First-principles data

Q: What does HSE06 on r2SCAN+rVV10 geometries give for a 5-layer stack of WS2 in AbA CaC BcB CbC BcB stacking (stacking sequence read from the bottom up, capital letters denote anions) (remark: not checked against measurements)?
A: The theoretical E$_g$ is 1.68 eV.

Q: What does r2SCAN-D4//ωB97X-D3(BJ) give for the reactant complex of the gas-phase reaction Si(OCH3)3(CH2CH2CH3) + HOSiH2OSiH2OH → Si(OCH3)2(CH2CH2CH3)(OSiH2OSiH2OH) + CH3OH (singlet; second reactant: a molecular model of a pair of neighbouring silanols; surface modeled: silica) (remark: not checked against measurements)?
A: The enthalpy relative to the separated reactants at 298 K is -60.7 kJ/mol.

Q: What does RPBE + defect scattering theory give for a Fe atom occupying a Si lattice site (FeSi) in titanium disilicide (space group Fddd, orthorhombic) (a shortest, b intermediate, c longest) (remark: not checked against measurements)?
A: The orientationally averaged specific residual resistivity (dilute limit) is 25.1 μΩ cm per at.%.

Q: What does rev-vdW-DF2 give for Ru(CH3COCHCOCH3)2 adsorbed on the (10$\bar{1}$5) face of ruthenium (acac: acetylacetonate)?
A: The d$_{min}$(Ru_ads-Ru_surf) is 2.52 Å, the d(C_ads–Ru_surf), shortest is 2.22 Å, the d(O_ads–Ru_surf), shortest is 1.96 Å, the largest C-C bond length inside the adsorbate is 1.51 Å, the maximum Ru–O bond distance in the adsorbate is 2.18 Å and the maximum C–O bond distance in the adsorbate is 1.37 Å.

Q: What does r2SCAN on r2SCAN+rVV10 geometries give for intact adsorbed H2O on amorphous Al$_2$O$_3$ surface with F at an areal density of 7.2 atoms/nm² (surface concentration Γ = 0.90 nm⁻²) (remark: one small patch, and a learned potential made the glass; the surface is metastable, as it has a lower form; a bond of the surface opens)?
A: The adsorbate-induced vacuum level shift relative to the adsorbate-free surface is -0.50 eV.

Task: estimate the DFT-HSE06 result for antisite Si on the C sublattice (SiC) in 4H-silicon carbide (4H polytype, charge +1, spin 1/2, on the quasi-cubic site of C, about C1 symmetry, nucleus: Si with 3 C at 1.87 to 1.88 Å and 1 Si at 2.16 Å, 2.16 Å from the atom with the most spin) (remark: the isotropic part lacks core polarization).
Answer: smallest-magnitude principal value of the ²⁹Si hyperfine tensor 9.91 MHz, median-magnitude eigenvalue of A(²⁹Si) 10.3 MHz and silicon-29 hyperfine interaction along the principal axis of strongest coupling 11.6 MHz

Task: estimate the DFT-HSE06 result for an Al atom occupying a W lattice site (AlW) in 2H-tungsten diselenide (space group P6$_3$/mmc, hexagonal) (chemical potentials referenced to the elemental phases) (remark: a hybrid suits this metal reservoir poorly; not checked against measurements).
Answer: midgap formation energy 2.32 eV, stable charge state q at midgap E$_F$ -1 e, formation energy at the VBM for charge state 0 2.54 eV, formation energy at the VBM for charge state -1 3.08 eV and formation energy at the VBM for charge state -2 4.13 eV

Task: estimate the scalar-relativistic r2SCAN result for an isolated pair of neutral Tc and Ta atoms (lowest electronic state found, positive if the Ta end is positive).
Answer: dipole moment at a separation of 0.8 Å -0.24 D, dipole moment at a separation of 0.9 Å 0.04 D, dipole moment at a separation of 1 Å 0.16 D, dipole moment at a separation of 1.1 Å 0.11 D, dipole moment at a separation of 1.2 Å 0.02 D and dipole moment at a separation of 1.3 Å -0.09 D

Q: What does HSE06-D3(BJ)//r2SCAN+rVV10 give for dichlorobis(cyclopentadienyl)hafnium adsorbed on amorphous Si$_3$N$_4$ surface with 4.3 NH$_2$ nm⁻² and 4.3 NH nm⁻² (supercell area of 1.16 nm²) (remark: not checked against measurements; one patch of a glass that a learned potential made; the reference surface relaxed to a lower form; the slab has a lower form)?
A: The molecular ΔE$_{ads}$ (negative for binding) is -1.12 eV.

Task: estimate the PBEsol on r2SCAN+rVV10 geometries result for rutile TiO2 with 1 Zn for Ti and 2 Ta for Ti in 8 formula units (lowest arrangement found, stress-free, space group Imm2, the ideal rutile cell's axes a ≤ b) (remark: not checked against measurements).
Answer: mean Ta Born charge Z* parallel to a 7.81 e, mean Ta BEC along b 7.81 e, average Born effective charge of Ta along the c axis 7.64 e, mean Ti Born charge Z* parallel to a 5.96 e, mean Ti BEC along b 5.96 e and average Born effective charge of Ti along the c axis 7.25 e

Task: estimate the DFT-r2SCAN result for the recoil ejection of TiF from the surface of initially clean TiN(100) with 5.6 F atoms added per nm² (surface-normal impulse toward the vacuum on all of TiF, linked to the slab by 5 Ti–N bonds, its Ti located 1.79 Å below the uppermost atom, 0.71 nm² cell at 0 K) (remark: not checked against measurements).
Answer: unrelaxed removal energy of neutral TiF (all atoms fixed) 8.20 eV

Task: estimate the HSE06 (partly with r2SCAN force constants) + T-matrix and Boltzmann transport result for a substitutional N impurity (NSi) in silicon (1×10²⁰ cm⁻³ neutral defects, each with 1 unpaired electron and nitrogen relaxed off-center) (remark: the same calculation in r2SCAN missed its lab check; leaves out scattering by the defect's spin or reorientation; from a small supercell, whose images affect the defect strongly).
Answer: average inverse phonon lifetime due to defects at 1 THz 0.13 ns⁻¹, average inverse phonon lifetime due to defects at 1.5 THz 0.71 ns⁻¹, average inverse phonon lifetime due to defects at 2 THz 2.7 ns⁻¹, average inverse phonon lifetime due to defects at 3 THz 32 ns⁻¹, average inverse phonon lifetime due to defects at 4 THz 91 ns⁻¹ and average inverse phonon lifetime due to defects at 6 THz 130 ns⁻¹

Task: estimate the DD-r2SCAN result for a B–vacancy defect pair (BGa–VN) in gallium nitride (minimum-energy configuration at every charge state) (remark: not checked against measurements).
Answer: relaxation volume in charge state +1 with the Fermi level at the valence band maximum -11.6 Å^3, relaxation volume ΔV$_{rel}$ of the +1 charge state, Fermi energy at the conduction band edge -5.6 Å^3, sensitivity of the defect formation energy to biaxial tensile strain in the (001) plane, charge state +1, electron chemical potential at the VBM 402 meV/% and first derivative of the defect formation energy with respect to tensile strain, [100] uniaxial stress, q = +1, Fermi level pinned at the top of the valence band 135 meV/%

Q: What does DFT-PBEsol give for TiAl3-type TaPd$_3$?
A: The a-axis lattice constant is 3.876 Å and the cell parameter along the c axis is 7.956 Å.
Experiment gives it a = 3.88, c = 7.978 Å (D022).

Task: estimate the harmonic transition-state theory on optB88-vdW//rev-vdW-DF2 result for the reaction Ir(MeCp)(cod)* → Ir(cyclo[CCH2CH2CHCHCH2CH2CH])(MeCp)* + H* on Ir(111) (cod: 1,5-cyclooctadiene) (remark: the same calculation in rev-vdW-DF2 missed its lab check on barriers; no saddle was found on the path).
Answer: log10(k$_f$/s⁻¹) at 200 °C 7.5, log10(k$_f$/s⁻¹) at 300 °C 8.3, log10(k$_f$/s⁻¹) at 400 °C 8.9, log10 of the reverse rate constant in s⁻¹ at 300 °C, per site at unit coverages -12.4 and log10 γ at 300 °C, γ = reaction probability per gas-surface collision 0.0

Q: What does rev-vdW-DF2 give for the dissociation step *Mo(PF$_2$)(PF$_3$)$_2$ → *Mo(PF$_3$)$_2$ + *PF$_2$ on the (110) facet of Mo (remark: this method missed its lab check)?
A: The barrier height from the adsorbed reactant to the transition state is 0.47 eV.

Q: What does rev-vdW-DF2 give for a single magnesium solute atom on a substitutional site 4.6 Å below the (110) surface of tantalum?
A: The height of Mg relative to the top atomic plane of the clean surface is -4.56 Å, the Mg off-centering distance is 0.02 Å, the shortest Mg–Ta distance is 2.92 Å, the Bader charge on Mg is 1.44 e and the Δr$_{max}$ (host atoms) is 0.09 Å.

Task: estimate the DFT-r2SCAN result for zirconia (space group P4$_2$/nmc, tetragonal) (tetragonal structure).
Answer: a-axis lattice constant 3.601 Å and cell parameter along the c axis 5.228 Å
Experiment gives it a = 3.599, c = 5.159 Å (powder X-ray diffraction).

Task: estimate the r2SCAN ΔSCF on r2SCAN+rVV10 geometries result for an F atom (in F5Mo; bonded to Mo, and to Rh of the surface; F-Mo 1.94 Å, F-surface Rh 2.27 Å; one of 2 alike) of the adsorbed product of the step MoF6 → MoF5* + F* on bare Rh(111) (coverage 1.01 per nm²) (remark: not checked against measurements; the product may have lower forms).
Answer: F 1s XPS chemical shift referenced to F bonded to Mo in the free MoF$_6$ molecule after addition of the adsorbate-free surface's work function -4.23 eV, initial-state F 1s chemical shift referenced to Mo-bonded F in the free MoF$_6$ molecule, after adding the surface's pre-adsorption work function -1.41 eV and final-state contribution to the F 1s core-level shift relative to F bonded to Mo in gas-phase MoF$_6$, with the work function of the adsorbate-free surface added -2.82 eV

Task: estimate the r2SCAN + transition-state theory with a kT/h prefactor result for a Ga dangling bond with two As and one O back-bond near the Al$_2$O$_3$/cation-terminated In$_{0.5}$Ga$_{0.5}$As(001) interface (0.5 Å into the In0.5Ga0.5As from interface 2, the lower cation-terminated (001) face of In0.5Ga0.5As against Al2O3, total charge +1, reaction: Ga-H → bare Ga + H in a nearby bond) (remark: one path at one site in one model; the bonds that change differ from those named; the products have a lower arrangement; not checked against measurements).
Answer: log10 of the backward rate constant in s⁻¹, including ZPE correction, at 125 °C 10.1 and log10 of the backward rate constant in s⁻¹, including ZPE correction, at 400 °C 11.5

Q: What does r2SCAN-D4//ωB97X-D3(BJ) give for the gas-phase dissociation SiCl2(OtBu) → SiCl2 + OtBu (remark: not checked against measurements)?
A: The bond dissociation energy at 0 K is 3.22 eV.

Task: estimate the PBE0-D3(BJ)//ωB97X-D3(BJ) result for gaseous Ru(OH)⁻ (quintet, anion of: hydroxoruthenium) (remark: the triplet is spin-contaminated, so the true gap may differ much; a ground state's spin is unsure).
Answer: ΔE$_{elec}$(triplet − quintet) 0.19 eV

Q: What does r2SCAN+rVV10 with PBEsol's Born charges and ε∞ give for Sr-doped rutile TiO$_2$ with 2 Sr replacing Ti and 2 O vacancies per 8 formula units (lowest-energy configuration found, relaxed to zero stress, space group P1, ideal rutile axes with a ≤ b, single domain at 0 K and constant strain) (remark: this method missed its lab check; the rutile cell is probably only metastable; the rutile cell is partly reconstructed; functionals give different forms of the rutile cell; undoped rutile TiO2 comes out much too soft)?
A: The lowest principal static dielectric constant is 12.0, the median eigenvalue of the static permittivity tensor ε$_s$ is 24.9 and the largest principal component of the total (electronic + ionic) static dielectric tensor is 30.7.

Q: What does DFT-r2SCAN give for the 108 O atoms in amorphous oxide of In and Ga in the atomic ratio 1:1 (defect-free, melt-quenched sample 2) (remark: not checked against measurements; a learned potential made the glass)?
A: The mean initial-state ΔE$_B$(O 1s) for the 4 sites with 1 In + 3 Ga coordination (zero at the mean of all O sites) is 0.33 eV.